Calculated properties

Cs2NaInI4 in P2/m by r2SCANh => calculated electronic band gap 3.52 eV
TaSe2 in P-6m2, -2% (0001) biaxial strain by HSE06+D3(BJ) => volume per atom 19.7 Å^3/atom; vs experiment: unstrained TaSe2 (P63/mmc): volume 21.75 Å³/atom (diffraction)
Y2ZnIn in P4/mmm, +1.2% strain applied along the [001] axis by HSE06 hybrid DFT => lowest zone-center optical phonon frequency (negative if imaginary) 102.0 cm-1
Ni2CuSn in I-4m2 by GGA-PBEsol => K0 171 GPa
Cd5MgSe4Te2 in P3m1 by HSE06 hybrid DFT => calculated lowest direct band-gap energy E_dir 1.059 eV
K2TaBiO6 in Fm-3m by rev-vdW-DF2 => ΔEf -2.07 eV atom⁻¹
AuAg2Zn in C2/m by r2SCAN meta-GGA => calculated electronic band gap 0.00 eV
CdAlSbSe in R3m by HSE06 hybrid DFT => calculated lowest direct band-gap energy E_dir 1.253 eV
PdAuAgCu in P4mm by r2SCAN meta-GGA => a-axis lattice constant 2.899 angstrom, unit cell dimension c 7.265 angstrom, crystallographic density Dx 12.91 g/cc, avg. NN distance rNN 2.659 angstrom
RbO2Cl in Cmcm, on the lattice of KO2Cl by GGA-PBEsol => calculated lowest direct band-gap energy E_dir 2.798 eV
PtAlSi in P4/nmm by HSE06 hybrid DFT => electronic density of states near the Fermi level (within about 0.2 eV) 0.280 states/eV per atom
La2AsTe in R-3m, biaxially strained by +1% in the (11-20) plane, cell otherwise fixed by GGA-PBEsol => electronic density of states near the Fermi level (within about 0.2 eV) 0.450 states/eV per atom, mean Fermi speed 5.295 10⁵ m/s, E_strained − E_unstrained 2.870 meV atom⁻¹, mean in-plane stress σ∥ (positive = tensile) 1.469 GPa